Cd2PdBr8 (space group #12) / r2SCAN+rVV10 / mean atomic volume: 30.0 Å3/atom
Mg2Ag5Sn (space group #139) / r2SCAN / mean atomic volume: 18.4 Å3/atom
YAuSi (space group #47) / r2SCAN / mean atomic volume: 20.6 Å3/atom [experiment: YAuSi (P63mc): volume 20.03 Å³/atom (diffraction)]
ordered TlI0.75Br0.25 (space group #13) / r2SCAN+rVV10 / mean atomic volume: 40.5 Å3/atom
BaAg2Zn3 (space group #63) / r2SCAN / mean atomic volume: 21.4 Å3/atom
PdZn2 (space group #35) / r2SCAN / mean atomic volume: 14.0 Å3/atom
Ba3V2N4 (space group #74) / r2SCAN / mean atomic volume: 20.6 Å3/atom
FeCo7 (space group #71) / r2SCAN / mean atomic volume: 11.1 Å3/atom
LaAu3Sb2 (space group #2) / r2SCAN / mean atomic volume: 23.7 Å3/atom
DyNiO3 (space group Pnma) / r2SCAN+U / mean atomic volume: 10.6 Å3/atom
BaLaZnAmO5 (space group #69) / r2SCAN / mean atomic volume: 14.9 Å3/atom
stibiopalladinite (Pd5Sb2) / r2SCAN / mean atomic volume: 17.0 Å3/atom [experiment: volume 16.54 Å³/atom (diffraction)]
Rb2CeTbSe4 (space group #10) / r2SCAN+rVV10 / mean atomic volume: 31.6 Å3/atom
CuCo4FeSe8 (space group #216) / r2SCAN / mean atomic volume: 17.9 Å3/atom
LiCuMnO4 (space group #74) / r2SCAN+U / mean atomic volume: 9.7 Å3/atom
RbAgNiCl6 (space group #149) / r2SCAN+U+rVV10 / mean atomic volume: 28.0 Å3/atom